crystal  space group  system  method  cell volume per atom [Å³/atom]  measured
MgZn3O4  I-42m  -1.5% biaxial strain in the (100) plane  rigid-ion Morse (force field)  12  -
h-scandium mononitride  No. 194  -1% [0001] uniaxial strain  DFT-PBEsol  13  unstrained ScN (Fm-3m): volume 10.94 Å³/atom (diffraction)
PbZnTe₂ (lead zinc telluride)  No. 166  -  DFT-PBEsol  28  -
W-Mo compound W₂Mo  No. 69  +1.5% [010] uniaxial strain  DFT-r2SCAN  16  -
PbSi₄CGe₄  No. 44  -  DFT-PBE  21  -
Ag₃FBr₂  No. 164  -  RPBE  23  -
WS₂ (tungsten disulphide)  No. 164  -  PBE+D3(BJ)  17  WS2 (R3m): volume 17.74 Å³/atom (diffraction)
SnZnSSe  No. 160  -  vdW-DF-cx  28  -
Rh-Ti-Al compound RhTi₅Al₆  No. 123  -  DFT-PBEsol  15  -
osbornite (titanium mononitride)  -  -2.4% [111] uniaxial strain  DFT-PBE  9  unstrained TiN (Fm-3m): volume 9.51 Å³/atom (diffraction)
Ti2SiGe  Immm  -  DFT-r2SCAN  15  -
CdMnTe₂ (cadmium manganese telluride)  No. 8  +1.2% [010] uniaxial strain  DFT-PBEsol  32  -
HfTiGe₂ (hafnium titanium germanide)  No. 51  biaxially strained by +1.5% in the (001) plane  DFT (LDA)  17  -
CoCO3  R-3c  -  PBE+U  10  volume 9.39 Å³/atom (diffraction)
BaSrW₂O₈ (barium strontium tungsten oxide)  No. 82  -  DFT (LDA)  15  -
VTaO₄ (vanadium tantalum oxide)  No. 65  -  DFT-PBEsol  11  -
NaCl-type tin antimonide  -  -1% [001] uniaxial strain  DFT-r2SCAN  29  unstrained SnSb (Fm-3m): volume 28.79 Å³/atom (diffraction)
TiSn  P63/mmc  -  PET-OMAD-S (machine-learned potential)  24  -
Ta₃Co₃Ge₂Si  No. 174  -  DFT-r2SCAN  14  -
InGa₂AlSb₄ (indium gallium aluminum antimonide)  No. 160  +1.5% [0001] uniaxial strain  DFT-PBEsol  31  -
HfCo₂PtSi₄ (hafnium cobalt platinum silicide)  No. 6  -  SevenNet-0 (machine-learned potential)  14  -
W2Si3C5  R3m  +1% uniaxial strain along [0001]  DFT-PBEsol  11  -
W₂ZrS₆ (tungsten zirconium sulfide)  No. 156  biaxially strained by -1% in the (0001) plane  PBE+D3(BJ)  18  -
InGa2Al2Sb5  R3m  -  DFT-r2SCAN  30  -
LiSbTe₂  No. 5  -  DFT-PBEsol  28  -
MoPt₂Si₃ (molybdenum platinum silicide)  No. 26  -1.5% [001] uniaxial strain  DFT-PBE  15  unstrained MoPt2Si3 (Pmc21): volume 14.57 Å³/atom (293 K, diffraction)
Zr-Rh-Co-Tl compound Zr₃RhCo₂Tl₃  No. 190  -  DFT-PBE  19  -
W₂TiReS₈ (tungsten titanium rhenium sulfide)  No. 156  +1% [112̄0] uniaxial strain  PBE+D3(BJ)  18  -
InGa₂Al₃N₆ (indium gallium aluminum nitride)  No. 8  -  DFT-PBEsol  12  -
HfZrTiN₃ (hafnium zirconium titanium nitride)  No. 156  +1% [0001] uniaxial strain  SevenNet-l3i5 (machine-learned potential)  11  -
SnSiO₄  No. 65  biaxially strained by +1.5% in the (001) plane  PET-OMat-S (machine-learned potential)  10  -
GeSiO₄  No. 4  biaxially strained by -3.6% in the (100) plane  PBE+D3  13  -